DFT results

crystal; symmetry; case; experiment; method; result
Th3Sb2Te; Immm, orthorhombic; -; -; r2SCAN; net spin moment 0.00 μ_B/atom
Be2Al3As3Te2; Imm2, orthorhombic; -; -; r2SCAN; net spin moment 0.00 μ_B/atom
Sr4Pb4FeAl3V4O24; P-43m, cubic; -; -; HSE06; net spin moment 0.00 μ_B/atom
rock-salt yttrium monotelluride; Fm-3m, cubic; spin-paired calculation; YTe (Fm-3m): volume = 28.30 Å³/atom (diffraction); r2SCAN; V/N 29.3 Å³ per atom